## GaNiMo in I4mm, #107
MACE-MPA-0 (machine-learned potential) results
remark: without LO-TO splitting
highest Γ-point phonon frequency: 194 cm^-1

## Cd₃Mg₃Se₂Te₄ in P3m1, #156
r²SCAN results
harmonic average of the effective mass of holes over crystal directions: 0.368 m_0

## ordered NaIn₀.₅Ga₀.₅S₂ in I4̄2m, #121
HSE results
calculated minimum direct band gap: 2.753 eV

## Pd₄Ru₂Sc₃Zr₃ in I4/mmm, #139, +0.8% biaxial strain parallel to (110)
r²SCAN+SOC results
average volume per atom: 17.9 Å³/atom

## B₅P₃Sb₂ in R3m, #160, +1% biaxial strain parallel to (0001)
SevenNet-0+D3(BJ) (machine-learned potential) results
ΔE vs. the undeformed cell: 2.274 meV atom⁻¹
mean in-plane stress σ∥ (positive = tensile): 2.568 GPa

## wolframite WNiO₄
HSE results
remark: not the ground state; without LO-TO splitting
highest Γ-point phonon frequency: 915 cm^-1
expt.: highest zone-centre phonon = 892 cm⁻¹ (monoclinic wolframite, single crystal, 300 K, polarized Raman scattering)

## ordered In₀.₅Ga₀.₅P₀.₂₅Sb₀.₇₅ in P3m1, #156, fixed In₂Ga₂AsSb₃ cell
HSE results
calculated VBM–CBM gap: 0.00 eV

## GeSiCSn in P3m1, #156
SCAN+rVV10 results
density of states within about 0.2 eV of the Fermi energy: 0.039 states/eV per atom

## Pb₂Na₂S₃ in C2/m, #12, -0.75% [001] uniaxial strain
GGA-PBEsol results
lowest optical phonon frequency at Γ (imaginary shown as negative): 44.62 cm^-1
direction-averaged optical dielectric constant: 6.788
n_avg (long-wavelength limit, mean over directions): 2.605

## InYCO in R3̄m, #166
LDA results
remark: doubtful: it includes the strain energy of another functional's geometry
formation energy: -1.31 eV/atom

## SrBaB₂S₅ in P1, #1
GGA-PBEsol results
remark: doubtful
me*: 1.48 m_0

## InAlB2SbP3 in Pmm2
GGA-PBEsol results
formation energy: 0.04 eV/atom

## AuPbBi in P3m1, on the lattice of AuSnBi
GGA-PBEsol results
average nearest-neighbor distance ⟨dNN⟩: 2.813 Å
average distance from the Pb site to its 3 nearest neighbors: 2.836 Å

## SnSSe in I41md, +1.5% uniaxial strain along [110], other dimensions held
r²SCAN results
average nearest-neighbor distance ⟨dNN⟩: 2.628 Å
shortest center-to-vertex distance in the S coordination polyhedron: 2.595 Å
distance from sulfur to the furthest atom in its first coordination sphere: 2.614 Å

## Pt₄Ru₂ScZr₅ in I4mm, #107
r²SCAN results
average volume per atom: 18.1 Å³/atom

## AgCu2Al in I-4m2
EAM (force field) results
average volume per atom: 14.7 Å³/atom

## MnP-type PtGe in Pnma
GGA-PBEsol results
formation energy: -0.51 eV/atom
expt.: formation enthalpy = -91 kJ/mol, or -0.47 eV per atom (by direct synthesis calorimetry)

## Sr2Zn3HgAl4 in Amm2
GGA-PBEsol results
longitudinal wave velocity of the polycrystalline aggregate: 4.646 km/s
transverse sound velocity vt of the polycrystalline aggregate: 2.756 km/s
Debye temperature from elastic constants: 331.1 K

## HfLu₂MgO₆ in R3̄, #148, fixed MgLa₂HfO₆ cell
HSE results
calculated minimum direct band gap: 5.304 eV

## ZnSeF in C2, #5
GGA-PBEsol results
εs: 7.0

## AuSr₂P in R3m, #160
r²SCAN results
me*: 0.40 m_0

## TaLuSe₄ in P2/c, #13, uniaxial strain ∥ [010]: -3%, transverse dimensions constant
r²SCAN results
lowest optical phonon frequency at Γ (imaginary shown as negative): 54.44 cm^-1

## CuSnBi in P63mc
GGA-PBEsol results
remark: without LO-TO splitting
highest Γ-point phonon frequency: 173 cm^-1

## Pb3Sn2Se5 in Immm
r²SCAN results
average volume per atom: 28.6 Å³/atom